r2SCAN run on ordered ZnTe₀.₅S₀.₅ (I-42d) finished: average volume per atom = 24 Å^3/atom
PBEsol run on BiY₂O₂ (I4/mmm) finished: average volume per atom = 20 Å^3/atom
r2SCAN run on HfCa₂O₄ (P4₂/ncm) finished: average volume per atom = 14 Å^3/atom
r2SCAN run on AlMoGe (Fdd2) finished: average volume per atom = 15 Å^3/atom
r²SCAN+U run on tetragonal CrKF₃ finished: average volume per atom = 15 Å^3/atom; vs observed: volume = 14.69 Å³/atom (diffraction)
r²SCAN+rVV10 run on ordered In₀.₅Ga₀.₅Bi (I-42d) finished: average volume per atom = 35 Å^3/atom
r²SCAN+rVV10 run on bcc Fe finished: average volume per atom = 12 Å^3/atom; vs observed: volume = 11.73 Å³/atom (diffraction)
r2SCAN run on FeNi₂O₄ (Fd-3m) finished: average volume per atom = 10 Å^3/atom
r2SCAN run on Al₄Tb (Imma) finished: average volume per atom = 19 Å^3/atom
r2SCAN run on ZnK₂Si₂O₆ (C222₁) finished: average volume per atom = 14 Å^3/atom; vs observed: volume = 14.29 Å³/atom (293 K, diffraction)
r2SCAN run on Al₂Tm₅O₂ (Imma) finished: average volume per atom = 21 Å^3/atom
r2SCAN run on In₃Se₄ (P-3m1) finished: average volume per atom = 29 Å^3/atom